r²SCAN+rVV10 run on Ti3Al2O [P4_132] finished: bulk modulus = 161 GPa
r²SCAN+rVV10 run on Ta2Cr [I4/mmm] finished: largest atomic moment = 0.58 μB, magnetisation = 0.10 T, size of the spin polarisation at Fermi level = 36 %, lead of parallel spins over the best other order = 8 meV per magnetic atom
r2SCAN meta-GGA run on Al2GeO5 [Pnnm] finished: depth of the self-trapped electron's level = 2.83 eV, electron self-trapping energy = 0.47 eV, self-trapping energy of an electron on a metal or metalloid = 0.47 eV
r²SCAN+rVV10 run on Heusler Pd2TiIn finished: magnetic moment = 0.00 μB/atom
r2SCAN meta-GGA run on FeGaO4 [P2_1/c] finished: formation energy = -1.49 eV/atom
r2SCAN meta-GGA run on NaZr4Te2Se6 [C2/m], (001) surface finished: adsorption energy of H by r2SCAN = 0.46 eV, adsorption energy of N by r2SCAN = -0.17 eV, adsorption energy of H less that of N by r2SCAN = 0.625 eV
r2SCAN meta-GGA run on weberite-type Na2ZnAlF7 finished: magnetic moment = 0.00 μB/atom
r2SCAN meta-GGA run on BiCdS2Cl [Pnma] finished: density = 5.79 g/cm³, energy above competing phases = -16 meV/atom, cohesive energy = 2.90 eV/atom
the study of a defect (r²SCAN, along one configuration coordinate) run on chalcopyrite AgInS2 [I-42d], W_{Ag} finished: width of the defect's emission band at half its height, at 300 K = 0.21 eV, defect's Huang-Rhys factor = 5.3
r2SCAN meta-GGA run on ordered Ag2Te0.5Se2.5 [I4/m] finished: energy of the cheapest swap of two unlike atoms = 0.35 eV
r2SCAN meta-GGA run on Ni4Os3 [I4/mmm] (remark: the magnetic order is undecided) finished: magnetic moment = 0.00 μB/atom
the study of doping limits (r²SCAN, against HSE06's band edges) run on monoclinic ZrO2 [P21/c] finished: n-type doping limit below the conduction-band bottom = -0.43 eV, p-type doping limit above the valence-band top = 1.10 eV
r2SCAN meta-GGA run on Hf2TiN3 [I4/mmm], interstitial He finished: binding energy of one added He atom = -4.18 eV, volume that one added He atom takes up = 6.0 Å³, change of the cell's net moment with one He atom added = 0.00 μB
r²SCAN, against HSE06's band edges run on BeCdGe2As4 [I-4], H_{i} finished: formation energy of interstitial H⁺ at the valence-band top = 1.30 eV
HSE06 hybrid DFT run on Hg3W2O9 [P2_1/m] finished: volume = 21.0 Å³/atom
r²SCAN+rVV10 run on ZrTiAs [Pnma] (remark: the magnetic order is undecided) finished: largest atomic moment = 0.41 μB, magnetisation = 0.00 T, size of the spin polarisation at Fermi level = 0.00 %, lead of parallel spins over the best other order = -2 meV per magnetic atom
r²SCAN+U+rVV10 run on MgCoO2 [P4/mmm] finished: volume = 9.4 Å³/atom
the study of a defect (r²SCAN, against HSE06's band edges, with one trapped carrier's self-interaction removed) run on MgSn2O5 [Cmcm], Sb_{Sn} finished: defect's formation energy in mid-gap, under the growth that favours it = -1.01 eV
r²SCAN+U run on PbMn24Si7O32F16 [Cm] finished: formation energy = -2.58 eV/atom
r2SCAN meta-GGA run on Ni47Ge16P [I4/mmm] finished: shear modulus = 91 GPa, Young's modulus = 238 GPa
r²SCAN+rVV10 run on CoCd12As23 [P1] finished: largest atomic moment = 1.81 μB, magnetisation = 0.00 T, lead of parallel spins over the best other order = -3 meV per magnetic atom
r2SCAN meta-GGA run on Hf2Al3C4 [P63/mmc] finished: density = 7.65 g/cm³, energy above competing phases = 0 meV/atom, cohesive energy = 6.61 eV/atom, states at Fermi level = 0.09 per eV per atom
HSE06 hybrid DFT run on BaCaGdBiO6 [P-1] finished: theoretical band gap = 3.48 eV
r²SCAN+rVV10 run on ordered Hf0.5Zr0.5N [R-3m], (10-17) surface finished: work function = 2.91 eV
r2SCAN meta-GGA run on BaPbOTe [C2/m], (001) surface (remark: on (001), next to Ba, O and Pb) finished: energy of H2's fragments side by side in r2SCAN = 0.99 eV
HSE06, as a correction to r²SCAN+rVV10 run on Ba3Sn2O7 [I4/mmm], (001) surface finished: ionisation energy by HSE06 = 4.77 eV, electron affinity by HSE06 at the most stable face = 1.15 eV
r2SCAN meta-GGA run on CsMgF3 [Pm-3m], anion: F finished: energy of hydrolysis to HF = 0.45 eV per H₂O
HSE06 hybrid DFT run on CaBi2O4 [C2/c] finished: volume = 18.2 Å³/atom
r2SCAN meta-GGA run on tetragonal Mo2B [I4/mcm], (103) surface finished: surface energy = 3.23 J/m2
r2SCAN meta-GGA run on Ti8C3N4 [C2/m] finished: bulk modulus = 256 GPa
HSE06 hybrid DFT run on ZnCN2 [I-42d] finished: theoretical band gap = 4.90 eV [measured: band gap = 4.32 eV (indirect gap)]
HSE06 hybrid DFT run on pyrochlore Pr2Zr2O7 (remark: 4f levels left out) finished: theoretical least direct gap = 5.32 eV